## HfZrN2 (Pmmn), -2% biaxial strain in the (001) plane
DFT (PBEsol) results
volume: 11.3 Å³/atom

## Mg3Zn5S4Se4 (#6), -0.75% [010] uniaxial strain
DFT (PBEsol) results
lattice constant a: 9.471 Å
lattice constant b: 3.924 Å
lattice constant c: 9.478 Å
density: 3.985 g/cm³
mean distance to the nearest neighbour: 2.384 Å
shortest distance from Se to its first shell of neighbours: 2.423 Å

## barium zirconium titanium oxide (Ba2ZrTiO6) (#123)
PBE0 results
computed smallest direct gap: 4.585 eV

## BiSeCl (#62)
DFT (PBE) results
mean electron effective mass: 0.33 m_e

## AgCuO (Cmcm), +1.5% biaxial strain in the (100) plane
PET-OMat-S (machine-learned potential) results
energy relative to the unstrained cell: 1.047 meV/atom
mean in-plane stress, positive in tension: 0.696 GPa

## ordered Ga0.875Al0.125P (#115), biaxially strained by -2.4% in the (001) plane
HSE06@PBE results
computed smallest direct gap: 2.327 eV

## magnesium indium aluminum oxide (Mg2InAl3O8) (#8), biaxially strained by -1.6% in the (100) plane
PET-OMAD-S+D3(BJ) (machine-learned potential) results
energy relative to the unstrained cell: 5.836 meV/atom
mean in-plane stress, positive in tension: -5.888 GPa

## SnCr3O7 (P21/m)
r2SCAN meta-GGA results
largest spin moment on one atom: 2.580 μB

## lanthanum scandium chromium oxide (LaScCr2O6) (#146), at 5 GPa
DFT (PBE) results
remark: doubtful
mean electron effective mass: 1.19 m_e

## ScAlN2 (R-3m)
DFT (PBE) results
computed smallest direct gap: 1.554 eV

## strontium scandium tantalum oxide (Sr2ScTaO6) (#38)
DFT (PBEsol) results
bulk modulus: 157 GPa

## ordered W0.5Mo0.5N (#187), biaxially strained by -1% in the (0001) plane
DFT (PBE) results
lowest optical phonon at the zone centre (negative if imaginary): 111.5 cm⁻¹

## D03 Mg3La
PBEsol+SOC results
density of states within about 0.2 eV of the Fermi level: 0.536 states/eV per atom
mean Fermi velocity: 5.266 10⁵ m/s

## indium gallium nitride (In2GaN3) (#156)
HSE06 hybrid DFT results
computed smallest direct gap: 0.938 eV

## NaH4N3C3O4 (#2), +2% [001] uniaxial strain
PET-MAD-S 1.6+D3(BJ) (machine-learned potential) results
energy relative to the unstrained cell: 0.950 meV/atom
uniaxial stress, positive in tension: 1.561 GPa

## ordered MoS0.25Te1.75 (#8)
rev-vdW-DF2 results
lattice constant a: 28.60 Å
lattice constant b: 3.486 Å
lattice constant c: 6.031 Å
density: 7.396 g/cm³
mean distance to the nearest neighbour: 2.651 Å
β of the conventional cell: 102.1 °

## ordered WSe0.75Te1.25 (#6)
rev-vdW-DF2 results
mean distance from the W site to its 6 nearest neighbours: 2.667 Å

## Ga3AsSb2 (#119), biaxially strained by -3% in the (001) plane
DFT (PBEsol) results
strain normal to the (001) plane: 2.702 %

## AlPO4 (#82)
PBE+D3 results
volume: 14.9 Å³/atom
measured: volume = 12.94 Å³/atom (diffraction)

## Sn2GeSiO8 (#44)
revTPSS results
formation energy: -1.92 eV/atom

## Ru2B3 (P63/mmc), -1% biaxial strain in the (10-10) plane
DFT-LDA results
density of states within about 0.2 eV of the Fermi level: 0.191 states/eV per atom
energy relative to the unstrained cell: 4.211 meV/atom
mean in-plane stress, positive in tension: -7.358 GPa

## Ru-Fe-Ni compound Ru2FeNi (#12)
DFT (PBEsol) results
net magnetic moment: 0.52 μB/atom

## ZrAgTeSe (R3m)
BLYP results
density of states within about 0.2 eV of the Fermi level: 0.589 states/eV per atom
mean Fermi velocity: 3.721 10⁵ m/s

## copper indium gallium sulfide (Cu2InGaS4) (#82)
rSCAN results
remark: doubtful: it includes the strain energy of another functional's geometry
formation energy: -0.69 eV/atom